Q: What does HSE06 hybrid DFT give for Mn3HgS2Se2 (R3m)?
A: The calculated VBM–CBM gap is 0.88 eV.

Task: estimate the DFT (PBEsol) result for Hf3NbC2Si2 (P-3m1) (P-3m1 order with 17% unlike pairs).
Answer: calculated VBM–CBM gap 0.00 eV

Q: What does GFN1-xTB (tight binding) give for orthorhombic Al$_5$As$_3$NP (Imm2, No. 44) (remark: without LO-TO splitting)?
A: The highest phonon wavenumber at q = 0 (without LO–TO splitting) is 433 1/cm.

Task: estimate the TPSS result for MgCd3O4 (Pmmm) (+3% biaxial strain in the (001) plane, other dimensions held).
Answer: density of states within about 0.2 eV of the Fermi energy 0.102 states/eV per atom

Task: estimate the r2SCAN+rVV10 result for Nb3Se (Pm-3n).
Answer: heat of formation -0.22 eV per atom

Task: estimate the MACE-MPA-0 (machine-learned potential) result for tetragonal TaV$_8$ (I4/mmm, No. 139) (biaxially strained by -0.75% in the (001) plane).
Answer: strain energy E$_s$ 1.243 meV per atom and half-trace of the in-plane stress tensor (compression negative) -1.920 GPa

Q: What does SevenNet-0 (machine-learned potential) give for Mn3SnGe2 (P6/mmm) (remark: without LO-TO splitting)?
A: The highest phonon wavenumber at q = 0 (without LO–TO splitting) is 272 1/cm.

In experiments on CaMoO4 (I41/a) at ambient pressure, the volume is 12.98 Å³/atom (diffraction).
Q: What does PET-OMat-S (machine-learned potential) give for powellite (CaMoO$_4$) (under an applied pressure of 6 GPa)?
A: The average volume per atom is 12.5 Å3/atom.

Q: What does r2SCAN meta-GGA give for cubic NNbSn$_3$ (Pm-3m, No. 221)?
A: The average volume per atom is 19.3 Å3/atom.

Q: What does rev-vdW-DF2 give for ScFeO3 (P4mm)?
A: The calculated VBM–CBM gap is 0.62 eV.

Task: estimate the OFR2 result for monoclinic HfSe$_8$V$_2$Zr (P2/m, No. 10) (under an applied pressure of 1 GPa).
Answer: net magnetic moment μ 0.19 Bohr magnetons per atom

Q: What does HSE06 hybrid DFT give for rhombohedral Hf$_2$Mo$_3$Nb (R-3m, No. 166) (biaxially strained by -1% in the (0001) plane)?
A: The density of states within about 0.2 eV of the Fermi energy is 0.446 states/eV per atom, the strain energy E$_s$ is 4.003 meV per atom and the half-trace of the in-plane stress tensor (compression negative) is -3.554 GPa.